Calculated properties

Q: What does HSE06 hybrid DFT give for CuCsH<sub>2</sub>O<sub>2</sub> in C2?
A: The computed smallest direct gap is 4.529 eV.

Task: estimate the r²SCAN+D3(BJ) result for Al<sub>3</sub>PAs<sub>2</sub> in P3m1.
Answer: hole mass (harmonic mean over directions) 0.303 m_e, shear modulus (Hill average) 47.11 GPa, Young's modulus (Hill average) 118.9 GPa, elastic constant C11 155.2 GPa and elastic constant C12 52.05 GPa

Task: estimate the GW (G0W0@PBEsol) result for FeSeS in Pmn2<sub>1</sub>.
Answer: computed band gap 0.73 eV

Task: estimate the DFT (PBEsol) result for ordered Sc<sub>0.8</sub>Ga<sub>0.2</sub>N in C2/m (on the lattice of Sc4InN5).
Answer: computed smallest direct gap 1.238 eV

Task: estimate the MACE-MPA-0 (machine-learned potential) result for Pb2HfTiO6 in R3m.
Answer: energy of formation -2.59 eV per atom

Task: estimate the DFT (PBE) result for ordered Hf<sub>0.75</sub>Ti<sub>0.25</sub>N in C2/m (+0.75% biaxial strain in the (010) plane).
Answer: density of states within about 0.2 eV of the Fermi level 0.381 states/eV per atom, energy relative to the unstrained cell 1.960 meV/atom and mean in-plane stress, positive in tension 3.682 GPa

Task: estimate the PET-OMat-S (machine-learned potential) result for intermetallic SrAu<sub>5</sub> in P6/mmm.
Answer: volume 21.9 Å³ per atom
When SrAu5 (P6/mmm) is measured, the volume is 21.10 Å³/atom (diffraction).

Q: What does PET-OMat-S (machine-learned potential) give for ordered In<sub>0.5</sub>Ga<sub>0.5</sub>Bi in P4/mmm (+1.5% biaxial strain in the (001) plane) (remark: doubtful: it relaxed to a cell whose proportions differ from the given one's by over 8%)?
A: The volume is 28.8 Å³ per atom.

Q: What does SCAN give for ordered Ga<sub>0.5</sub>Al<sub>0.5</sub>As<sub>0.5</sub>Sb<sub>0.5</sub> in P3m1 (+2% biaxial strain in the (0001) plane, other dimensions held)?
A: The computed band gap is 0.49 eV.

Q: What does HSE06@PBE give for a two-dimensional crystal of sodium bismuth chloride (NaBiCl<sub>4</sub>)?
A: The computed band gap is 3.78 eV.

Q: What does DFT (PBEsol) give for Ga3In2Sb5 in Imm2?
A: The volume is 30.9 Å³ per atom.

Q: What does PET-OMat-S (machine-learned potential) give for CuAu-ordered InCuTe<sub>2</sub>?
A: The lowest optical phonon at the zone centre (negative if imaginary) is 43.79 cm⁻¹.

Task: estimate the DFT (PBE) result for intermetallic Co<sub>5</sub>Cu<sub>3</sub> in P-6m2 (+1.2% biaxial strain in the (0001) plane).
Answer: volume 11.5 Å³ per atom

Task: estimate the RPBE result for scandium indium nitride (Sc<sub>2</sub>InN<sub>3</sub>) in Immm (+2.4% biaxial strain in the (001) plane, other dimensions held).
Answer: energy relative to the unstrained cell 17.78 meV/atom and mean in-plane stress, positive in tension 9.116 GPa

Q: What does MS2 give for NiCoGeSi in Pmm2 (remark: doubtful: it includes the strain energy of another functional's geometry)?
A: The energy of formation is -0.23 eV per atom.

Q: What does r2SCAN meta-GGA give for chromium silicide (Cr<sub>3</sub>Si) in Pm-3n?
A: The volume is 11.2 Å³ per atom.
As measured, Cr3Si (Pm-3n) has a volume of 11.81 Å³/atom (diffraction).

Q: What does HSE06 hybrid DFT give for PbGeSSe in Pmn2<sub>1</sub> (+3% shear strain between [001] and [100])?
A: The computed band gap is 0.66 eV.

Q: What does DFT (PBE) give for a two-dimensional crystal of PbFI (-1.5% biaxial strain in its plane)?
A: The electron affinity is 4.15 eV.

Task: estimate the Tersoff (force field) result for 8H-SiC (-0.8% biaxial strain in the (0001) plane).
Answer: energy relative to the unstrained cell 2.369 meV/atom and mean in-plane stress, positive in tension -4.907 GPa

Task: estimate the PET-OMat-S (machine-learned potential) result for Ti<sub>3</sub>TaSi<sub>3</sub>Ge in Pm.
Answer: lowest optical phonon at the zone centre (negative if imaginary) 122.3 cm⁻¹

Q: What does DFT (PBEsol) give for fergusonite NbYO<sub>4</sub> in C2/c?
A: The hole mass (harmonic mean over directions) is 1.787 m_e.

Q: What does DFT (PBEsol) give for Ba2OTe in R-3m (+0.75% biaxial strain in the (11-20) plane)?
A: The computed smallest direct gap is 1.379 eV.
In the lab, unstrained Ba2OTe (P4/nmm) shows an optical gap of 3.0 eV (approximate value).

Q: What does PET-MAD-S 1.6 (machine-learned potential) give for hafnium tungsten titanium silicide (HfWTi<sub>2</sub>Si<sub>4</sub>) in Pm (+0.8% uniaxial strain along [100])?
A: The energy relative to the unstrained cell is 0.790 meV/atom and the uniaxial stress, positive in tension is 2.098 GPa.

Task: estimate the DFT (PBEsol) result for intermetallic Co<sub>6</sub>PtNi in P-6m2 (+1.6% uniaxial strain along [0001]).
Answer: mean transverse strain -0.362 %

Q: What does DFT (PBEsol) give for chromium molybdenum oxide (CrMoO<sub>6</sub>) in P4mm?
A: The volume is 13.4 Å³ per atom.

Q: What does PBE+U give for cerium zirconium oxide (Ce<sub>3</sub>ZrO<sub>8</sub>) in P4/mmm (started as P4/mmm)?
A: The computed smallest direct gap is 2.293 eV.

Task: estimate the DFT (PBEsol) result for copper zirconium nitride (Cu<sub>2</sub>ZrN<sub>2</sub>) in P-3m1.
Answer: density 7.600 g/cm³, mean distance to the nearest neighbour 2.115 Å, lattice constant a 3.292 Å, lattice constant c 5.735 Å and mean distance from the N site to its 7 nearest neighbours 2.210 Å

Q: What does DFT (PBE) give for a sheet of TiBr3 (+1.5% uniaxial strain along a shortest lattice vector, other dimensions held)?
A: The density of states within about 0.2 eV of the Fermi level is 0.530 states/eV per atom, the spin polarisation near the Fermi level is 99.98 %, the largest spin moment on one atom is 0.747 μB, the energy relative to the unstrained cell is 0.963 meV/atom and the uniaxial stress, positive in tension is 0.353 N/m.

Task: estimate the r²SCAN+rVV10 result for Co4AgCu3 in I4/mmm.
Answer: net moment 0.93 μB per atom

Q: What does optB88-vdW give for zirconium molybdenum phosphide (ZrMoP) in P-62m (remark: doubtful: it includes the strain energy of another functional's geometry)?
A: The energy of formation is -0.97 eV per atom.

Q: What does DFT (PBEsol) give for ordered Hf<sub>0.25</sub>Zr<sub>0.25</sub>Ti<sub>0.5</sub>O<sub>2</sub> in Cm (-2% uniaxial strain along [010])?
A: The lowest optical phonon at the zone centre (negative if imaginary) is 96.29 cm⁻¹, the mean electronic relative permittivity is 4.893 and the long-wavelength refractive index (mean over directions) is 2.212.

Q: What does PBE+U give for scandium chromium oxide (ScCrO<sub>3</sub>) in R3c (spins alternating (10-10) planes)?
A: The net moment is 0.00 μB per atom.